GFN1-xTB (tight binding) predicts that Ru7Al (space group Fm-3m) has a cell volume per atom of 13 Å3/atom. DFT (r2SCAN) predicts that Ba2Bi4Mg2Sr (space group C2/m, monoclinic) has a cell volume per atom of 36 Å3/atom. DFT-LDA predicts that Ag2CdGeS2Te2 (space group C2) has a cell volume per atom of 25 Å3/atom. hybrid DFT (HSE06) gives AsGaIn3Sb3 (space group R3m, rhombohedral) a cell volume per atom of 32 Å3/atom. r²SCAN+SOC gives zirconium monosulfide (ZrS) (space group Cmcm, orthorhombic) a cell volume per atom of 18 Å3/atom. Measurements on ZrS (P4/nmm) find a volume of 19.88 Å³/atom (diffraction). hybrid DFT (HSE06) predicts that Al2In3P5 (space group I-4m2, tetragonal) has a cell volume per atom of 23 Å3/atom. rev-vdW-DF2 gives Ga2NbSb2Zr (space group P4mm, tetragonal) a cell volume per atom of 20 Å3/atom. rev-vdW-DF2 predicts that GeRu2Zr (space group P4/mmm, tetragonal) has a cell volume per atom of 15 Å3/atom. mBEEF predicts that Ir2MoZn (space group Cmmm, orthorhombic) has a cell volume per atom of 14 Å3/atom. DFT (PBEsol) predicts that CdMgSTe3Zn2 (space group Cm, monoclinic) has a cell volume per atom of 28 Å3/atom. SevenNet-0 (machine-learned potential) gives CsTlGeCl5Br (space group Imm2) a cell volume per atom of 33 Å3/atom. hybrid DFT (HSE06) gives AsGa3InSb3 (space group Pm, monoclinic) a cell volume per atom of 29 Å3/atom. r²SCAN0 predicts that Au4SSe3Sn2Te2 (space group P1, triclinic) has a cell volume per atom of 29 Å3/atom. hybrid DFT (HSE06) predicts that Ag2CuRbSeTe (space group Cm, monoclinic) has a cell volume per atom of 34 Å3/atom. hybrid DFT (HSE06) gives Sr2CdBi2 (space group Cmc21) a cell volume per atom of 36 Å3/atom. DFT (PBEsol) gives CoN (space group F-43m) (-1.5% uniaxial strain along [110]) a cell volume per atom of 9 Å3/atom. hybrid DFT (HSE06) gives BiNb2Rh2Sb (space group P-4m2, tetragonal) a cell volume per atom of 20 Å3/atom. DFT (PBEsol) predicts that InAl3AsSb3 (space group Cm) (at 2 GPa) has a cell volume per atom of 28 Å3/atom. DFT (r2SCAN) predicts that MgHg6Te7 (space group R3m) (+1.6% uniaxial strain along [0001]) has a cell volume per atom of 36 Å3/atom. rVV10 predicts that TaMnTe4 (space group P2/m) has a cell volume per atom of 28 Å3/atom. DFT (PBEsol) predicts that Ni5V (space group C2/m, monoclinic) has a cell volume per atom of 11 Å3/atom. DFT (PBEsol) gives Al3GaN4 (space group Cm, monoclinic) a cell volume per atom of 11 Å3/atom. PET-MAD-S 1.6+D3(BJ) (machine-learned potential) predicts that MgLaCuP2 (space group P3m1) (-0.8% biaxial strain in the (11-20) plane) has a cell volume per atom of 20 Å3/atom. MACE-MPA-0 (machine-learned potential) gives CeCl6CsK2 (space group R3, rhombohedral) a cell volume per atom of 39 Å3/atom.